Computed values

2H-AsIn, uniaxial strain ∥ [11-20]: +2%
functional: PET-MAD-S 1.6 (machine-learned potential)
volume: 29 Å³ per atom
experimental value: unstrained AsIn (F-43m): volume 27.79 Å³/atom (diffraction)

orthorhombic GaLiSSe (space group I2_12_12_1)
functional: DFT (PBEsol)
volume: 21 Å³ per atom

trigonal CNNb2Ta2 (space group P3m1), under biaxial strain of -1% in the (0001) plane
functional: DFT (PBEsol)
volume: 13 Å³ per atom

SrLi2Te2 (space group I4/mmm)
functional: DFT (PBEsol)
volume: 26 Å³ per atom